Calculated properties

Within DSH, a neutral arsenic-site vacancy (site 3 of 4) in In₂PAs (P3m1, trigonal) (48-atom cell) (remark: doubtful) is found to have a computed largest energy gap near the Fermi level of 0.334 eV and a total spin magnetic moment of the cell of 1 μ_B.
Within PBE0-1/3, Ba₂SrReO₆ (R-3, rhombohedral) (remark: doubtful) is found to have a computed largest energy gap near the Fermi level of 2.888 eV.
A neutral oxygen interstitial defect in NaBaGaF₆ (P312, trigonal) (27-atom cell) was studied in HISS, where its computed largest energy gap near the Fermi level equals 7.983 eV and its computed energy separation between the highest filled and lowest empty states equals 7.983 eV.
A neutral Ga interstitial in AgHg2GaSe4 (I-42m) (32-atom cell) was studied in BEEF-vdW, where its computed largest energy gap near the Fermi level equals 0.297 eV and its computed energy separation between the highest filled and lowest empty states equals 0.000 eV.
Within HSE06, CsKCd₂Sb₂ (P-3m1, trigonal) is found to have a computed largest energy gap near the Fermi level of 0.718 eV and a computed energy separation between the highest filled and lowest empty states of 0.718 eV.
Within r2SCAN, neutral interstitial boron in Sr₂H₃B₅O₁₁ (C2, monoclinic) (42-atom cell) is found to have a computed largest energy gap near the Fermi level of 3.534 eV and a computed energy separation between the highest filled and lowest empty states of 2.048 eV.
Within PBEsol, InAl₃PAs₃ (P3m1, trigonal) is found to have a computed largest energy gap near the Fermi level of 1.030 eV and a computed energy separation between the highest filled and lowest empty states of 1.030 eV.
Substitutional bromine on the chlorine site (5-fold site) in FrCuCl₃ (C2/c, monoclinic) (1 in 18) was studied in HISS (remark: doubtful), where its computed largest energy gap near the Fermi level equals 3.323 eV.
Within HSE06, Sr3Ca5LuAs6 (P31m) (middle pair) is found to have a computed largest energy gap near the Fermi level of 2.102 eV.
Re substituting for Se in β-InSe (P63/mmc) (6.25% Re) was studied in HSE06, where its computed largest energy gap near the Fermi level equals 0.761 eV, its computed energy separation between the highest filled and lowest empty states equals 0.761 eV, its total spin magnetic moment of the cell equals 3 μ_B and its largest atomic spin magnetic moment equals 2.719 μ_B. Measurements on InSe (P63/mmc) find a band gap of 1.34 eV (as the energy of the lowest free exciton, at 17 K, by optical absorption, on a single crystal).
Substitutional antimony on the tellurium site (site 2 of 2) in LaY₂In₃Te₆ (C2/m, monoclinic) (1 in 18) was studied in HSE06, where its computed largest energy gap near the Fermi level equals 0.283 eV and its computed energy separation between the highest filled and lowest empty states equals 0.000 eV.
Within PBEsol, LuScTa₂O₈ (P2, monoclinic) is found to have a computed largest energy gap near the Fermi level of 4.061 eV and a computed energy separation between the highest filled and lowest empty states of 4.061 eV.
Within DD-r²SCANH, Ba₂HgS₃ (Pnma, orthorhombic) is found to have a computed largest energy gap near the Fermi level of 2.830 eV and a computed energy separation between the highest filled and lowest empty states of 2.830 eV.
Substitutional zirconium on the hafnium site (site 1 of 2) in Sr₃CaHf₄O₁₂ (Pm, monoclinic) (1 in 8) was studied in B3LYP, where its computed largest energy gap near the Fermi level equals 6.102 eV and its computed energy separation between the highest filled and lowest empty states equals 6.102 eV.
A neutral oxygen interstitial defect in Cs₂GeP₂ (Ibam, orthorhombic) (30-atom cell) was studied in HSE06, where its computed largest energy gap near the Fermi level equals 2.009 eV and its computed energy separation between the highest filled and lowest empty states equals 2.009 eV.
Substitutional iron on the lithium site in Li₂O (Fm-3m, cubic) (1 in 32) was studied in PBEsol, where its computed largest energy gap near the Fermi level equals 2.416 eV and its computed energy separation between the highest filled and lowest empty states equals 0.437 eV. Experimentally, undoped Li2O (Fm-3m) has a band gap of 8.0 eV (single crystal).